Calculated properties

[PBEsol+D3(BJ)] SrCs2F4 [I4/mmm], ε_biax = -1% in the (001) plane: cell volume per atom = 21.7 Å³/atom
[MACE-MPA-0 (machine-learned potential)] 27R-silicon carbide [R3m], -1.5% [1-100] uniaxial strain: cell volume per atom = 10.5 Å³/atom; vs expt.: unstrained SiC (27-layer polytype, R3m): volume 10.34 Å³/atom (diffraction)
[DFT (PBEsol)] HfNaS2 [R-3m]: cell volume per atom = 18.9 Å³/atom
[DFT (PBEsol)] SnIn2CdAs4 [I-42m]: cell volume per atom = 28.1 Å³/atom